First-principles data

1T-hafnium disulfide (+1% uniaxial strain along [1-100]) was studied in LDA, where its calculated VBM–CBM gap equals 0.69 eV. When HfS2 (P-3m1) is measured, the band gap is 2.06 eV (an indirect gap, at 20 K, by optical transmittance and thermoreflectance, on a single crystal).
Within LDA, GaAl₂N₃ [P3m1, trigonal] (-3% biaxial strain in the (0001) plane) is found to have a harmonic average of the effective mass of holes over crystal directions of 0.675 m_0.
Y₂In₂AlN₅ [R3̄m, rhombohedral] (+3% biaxial strain in the (0001) plane, other dimensions held) was studied in GGA-PBEsol, where its harmonic average of the effective mass of holes over crystal directions equals 0.650 m_0, its strain energy Es equals 29.05 meV atom⁻¹ and its average in-plane stress (tensile positive) equals 11.87 GPa.
Within MACE-MPA-0 (machine-learned potential), MnFeCo₂Ni₄ [Pmm2, orthorhombic] (+2.25% biaxial strain in the (001) plane, other dimensions held) is found to have a strain energy Es of 12.61 meV atom⁻¹ and an average in-plane stress (tensile positive) of 7.610 GPa.
VS2 [P42/mnm] was studied in MACE-MPA-0 (machine-learned potential), where its E_form equals -0.73 eV atom⁻¹.
Within r²SCAN, ordered Ba₀.₅Sr₀.₅TiO₃ [Pmm2, orthorhombic] is found to have a maximum distance from O to its first-shell neighbors of 2.090 Å.
1T-titanium diselenide was studied in PBE+D3(BJ), where its lattice parameter a equals 3.481 Å, its c equals 5.857 Å, its calculated density equals 5.559 g/cm3, its mean NN distance equals 2.541 Å, its minimum first-shell distance around Ti equals 2.541 Å and its maximum distance from Ti to its first-shell neighbors equals 2.541 Å. Measurements on it find a = 3.534 Å and a density of 5.26 g/cm³ (hexagonal).
ordered Cd₀.₄Zn₀.₆S₀.₆Se₀.₄ [R3m, rhombohedral] (-1.6% biaxial strain in the (0001) plane) was studied in WC, where its calculated VBM–CBM gap equals 1.31 eV.